{"compound": "Nb3W3Ga2", "space_group": "R32, no. 155", "method": "r2SCAN", "cell volume per atom [Å³/atom]": 16}
{"compound": "Zr6IrSb2", "space_group": "P-62m, no. 189", "method": "PBEsol", "cell volume per atom [Å³/atom]": 21}
{"compound": "Ba2GeO4", "space_group": "P2_1/m, no. 11", "method": "MACE-MPA-0 (machine-learned potential)", "cell volume per atom [Å³/atom]": 19}
{"compound": "BeCd4SeS4", "space_group": "P1, no. 1", "method": "PET-OMAD-S+D3(BJ) (machine-learned potential)", "cell volume per atom [Å³/atom]": 22}
{"compound": "LaAgMoWO8", "space_group": "I-4, no. 82", "method": "r2SCAN", "cell volume per atom [Å³/atom]": 14}
{"compound": "La3Au3As2PH3", "space_group": "R3, no. 146", "method": "PET-OMat-S+D3(BJ) (machine-learned potential)", "cell volume per atom [Å³/atom]": 18}
{"compound": "RbNaCdTe2", "space_group": "Cccm, no. 66", "method": "PBEsol", "cell volume per atom [Å³/atom]": 35}
{"compound": "PdNi2B", "space_group": "Cmcm", "method": "PET-OMat-S (machine-learned potential)", "cell volume per atom [Å³/atom]": 11}
{"compound": "Co7Cu", "space_group": "Imm2, no. 44", "method": "PBEsol", "cell volume per atom [Å³/atom]": 10}
{"compound": "Ta2W2Mo", "space_group": "R-3m, no. 166", "method": "PBEsol", "cell volume per atom [Å³/atom]": 16}
{"compound": "Al4SeS3Te2", "space_group": "Cm, no. 8", "method": "HSE06", "cell volume per atom [Å³/atom]": 26}
{"compound": "Sn2GeSi3C2", "space_group": "Pm, no. 6", "method": "r2SCAN", "cell volume per atom [Å³/atom]": 18}
{"compound": "Pd3Cu2Sb", "space_group": "P2/m, no. 10", "method": "HSE06", "cell volume per atom [Å³/atom]": 15}
{"compound": "Mg2SeS", "space_group": "Fmm2, no. 42", "method": "HSE06", "cell volume per atom [Å³/atom]": 31}
{"compound": "TaTiCu3Ga", "space_group": "Amm2, no. 38", "method": "r2SCAN", "cell volume per atom [Å³/atom]": 14}
{"compound": "NbCoTe2", "space_group": "P3m1, no. 156", "method": "rVV10", "cell volume per atom [Å³/atom]": 25, "experiment": "NbCoTe2 (Cmce): volume = 22.05 Å³/atom (diffraction)"}
{"compound": "Li8Ba2Bi3Sb", "space_group": "Pm, no. 6", "method": "PBEsol", "cell volume per atom [Å³/atom]": 25}
{"compound": "Ag6Al", "space_group": "R-3, no. 148", "method": "LDA", "cell volume per atom [Å³/atom]": 16}
{"compound": "HfAg4Zn5", "space_group": "P4/mmm", "method": "PET-MAD-S 1.6 (machine-learned potential)", "cell volume per atom [Å³/atom]": 16}
{"compound": "CaRhBi", "space_group": "Pnma, no. 62", "method": "r2SCAN", "cell volume per atom [Å³/atom]": 23}
{"compound": "BaMoWO6", "space_group": "P312", "method": "r2SCAN", "cell volume per atom [Å³/atom]": 15}
{"compound": "CsRbAg6Te3S", "space_group": "Cm, no. 8", "method": "HISS+SOC", "cell volume per atom [Å³/atom]": 37}
{"compound": "Hf3TiZr4O4", "space_group": "P3m1, no. 156", "method": "PBEsol", "cell volume per atom [Å³/atom]": 15}
{"compound": "TiTaNbRh", "space_group": "F-43m, no. 216", "method": "PBEsol", "cell volume per atom [Å³/atom]": 16}